* AuPd2Te6(11-20) slab [P-31m]: r²SCAN+rVV10 work function φ 4.7 eV
* L21 GaVNi2, F interstitial defect (F_i): r²SCAN excess volume of the cell with one added F atom over the pristine cell 20.6 Å3, total magnetic moment of the cell with one extra F atom relative to the pristine cell 3.33 Bohr magnetons
* In2SrO4 [Pnma]: the study of doping limits (r²SCAN, against HSE06's band edges) EC − EF at the n-type doping limit -0.51 eV, p-type Fermi-level pinning energy above the valence-band maximum 0.86 eV, doping limit (lesser of n-type and p-type) -0.51 eV
* HgZn3Te4 [Pmn21]: r²SCAN+rVV10 net magnetization 0.0 μ_B/atom
* BiCsSiS4(100) slab [P21/c]: r²SCAN+rVV10 surface energy γ 0.2 J m⁻²
* NdNiGe [Pnma]: r²SCAN formation enthalpy -0.7 eV/atom
* Rh5Ta2Ge [Pbam]: r²SCAN shear modulus G 97 GPa, modulus of elasticity in tension 259 GPa
* CeP [Fm-3m], (100) surface: r²SCAN+rVV10 work function φ 3.3 eV
* Zn2Cd2Te3Se [C2]: HSE computed VBM–CBM gap 1.7 eV
* GaAlSb2 [P-4m2], (112) surface: r²SCAN+rVV10 VBM depth below vacuum 4.9 eV
* YBiTe3 [R-3m], (0001) surface, slab: large: the study of adsorption in HSE06 (starting from r²SCAN+rVV10's structures) ΔE_ads(CO) at the HSE06 level 0.02 eV
* Hf2GdN3(0001) slab [P-3m1]: r²SCAN surface energy γ 1.9 J m⁻²
* KAsSe2 [Cc]: r²SCAN V/N 32 Å3/atom; vs experimental value: KAsSe2 (P1): volume 30.79 Å³/atom (diffraction)
* Pd5LaP2(103) slab [Immm]: the study of adsorption in HSE06 (starting from r²SCAN's structures) HSE06-calculated hydrogen adsorption energy ΔE_H -0.73 eV, HSE06-calculated sulfur adsorption energy ΔE_S -1.098 eV, hydrogen adsorption energy minus sulfur adsorption energy with the HSE06 hybrid functional 0.37 eV
* RuLaCa2O6(001) slab [Pc]: r²SCAN (remark: may be polar) surface energy γ 1.3 J m⁻²
* Ni3ZnN [Pm-3m]: r²SCAN elongation of the Wulff shape 1, ECS flatness 1, Wulff area ratio A_{hkl}/A_total for the dominant form 37 %, area-averaged γ of the equilibrium crystal shape (ECS) 1.762 J m⁻², nanoparticle formation energy (size 5 nm) -0.028 eV/atom, sphericity of the equilibrium crystal shape 0.95
* Cu5Pd [Cmmm]: r²SCAN elongation of the Wulff shape 1, ECS flatness 1.01, area-averaged γ of the equilibrium crystal shape (ECS) 1.624 J m⁻², nanoparticle formation energy (size 5 nm) 0.091 eV/atom, sphericity of the equilibrium crystal shape 0.94
* AlAgTeS [Cc]: derived from HSE06, and from the study of doping limits (r²SCAN, against HSE06's band edges) Fermi energy range ΔEF between the two doping limits 1.26 eV
* HfIn2F6 [P-3m1]: r²SCAN+rVV10, harmonic min. optical phonon freq. at Γ (DFT-r2SCAN, neg. if imag.) -23 cm-1, highest optical phonon frequency at the Gamma point calculated with r2SCAN without LO/TO splitting 626 cm-1, minimum r2SCAN phonon frequency at cell-doubling zone-boundary points (negative if imaginary) -23 cm-1, frequency of the leading phonon instability in r²SCAN (negative, 0 if no mode is unstable) -23 cm-1, highest r2SCAN phonon frequency 632 cm-1
* In2MgN2 [P63/mmc]: r²SCAN+rVV10 net magnetization 0.0 μ_B/atom
* Mn4Li2N3(100) slab [P21/c]: RPBE DFT (RPBE) adsorption energy for H* -0.01 eV
* LiVO3 [P21/c]: derived from HSE06, and from the study of self-trapping (r²SCAN+rVV10, with the carrier's self-interaction removed), with any spin-orbit correction computed band gap (including any spin-orbit correction) minus the self-trapped hole level depth 2.38 eV
* SnHf12Ca7O32 [Cm]: HSE computed Eg (with SOC) 3.95 eV
* GeSb4Se7 [P-3m1]: r²SCAN+rVV10 V/N 26 Å3/atom